Cu3O4 in P21/c was studied in hybrid DFT (HSE06), where its V/N equals 10.3 Å³/atom. orthorhombic YMnSi in #62 was studied in DFT (r2SCAN), where its V/N equals 19.2 Å³/atom. triclinic ordered Sb2Se0.5S2.5 in #1 was studied in r²SCAN+rVV10, where its V/N equals 27.1 Å³/atom. Within hybrid DFT (HSE06), orthorhombic Na2CuTaSe4 in #70 is found to have a V/N of 27.2 Å³/atom. LiPtH2 in P4/mmm was studied in DFT (r2SCAN), where its V/N equals 8.8 Å³/atom. Within DFT (r2SCAN), HgCdBi2 in P212121 is found to have a V/N of 32.5 Å³/atom. cubic Pb3Bi in #221 was studied in DFT (r2SCAN), where its V/N equals 31.7 Å³/atom. Within DFT (r2SCAN), cubic LiZrRuIn in #216 is found to have a V/N of 17.1 Å³/atom. KNbO2 in P63/mmc was studied in hybrid DFT (HSE06), where its V/N equals 12.5 Å³/atom. rhombohedral ordered Pb3Ge2Te2.5S2.5 in #160 was studied in DFT (PBE), where its V/N equals 28.1 Å³/atom. CsAgAu2S2 in Cmcm was studied in r²SCAN+rVV10, where its V/N equals 28.8 Å³/atom. Within DFT (r2SCAN), tetragonal LuMg2 in #139 is found to have a V/N of 24.6 Å³/atom. Within rev-vdW-DF2, rhombohedral Ca2PoCl2 in #166 is found to have a V/N of 30.3 Å³/atom. MnSO4 in Cc was studied in DFT (PBE), where its V/N equals 18.3 Å³/atom. Experiment gives MnSO4 (Cmcm) a volume of 12.09 Å³/atom (diffraction). Within DFT (PBE), cubic Tl3TaTe4 in #217 is found to have a V/N of 38.0 Å³/atom. orthorhombic MgO3(O2) in #25 was studied in DFT (r2SCAN), where its V/N equals 13.1 Å³/atom. Within DFT (r2SCAN), tetragonal Li2BaSiO4 in #121 is found to have a V/N of 12.3 Å³/atom. Measurements on Li2BaSiO4 (P63cm) find a volume of 12.55 Å³/atom (298 K, diffraction). Within DFT (r2SCAN), tetragonal Rb2HgF6 in #139 is found to have a V/N of 25.0 Å³/atom. Within DFT (r2SCAN), tetragonal ZnAl2S4 in #121 is found to have a V/N of 20.7 Å³/atom. Measurements on ZnAl2S4 (Fd-3m) find a volume of 17.88 Å³/atom (diffraction). Within DFT (r2SCAN), rhombohedral MgAl2ZrN4 in #166 is found to have a V/N of 11.2 Å³/atom. rhombohedral KTi4As5 in #166 was studied in DFT (PBEsol), where its V/N equals 19.2 Å³/atom. Within r²SCAN+rVV10, tetragonal La4Th2Sn2C in #139 is found to have a V/N of 28.4 Å³/atom. monoclinic Ta2V3Os3 in #5 (NM calculation) was studied in DFT (r2SCAN), where its V/N equals 14.8 Å³/atom. orthorhombic Lu2PtS4 in #65 was studied in DFT (r2SCAN), where its V/N equals 21.0 Å³/atom.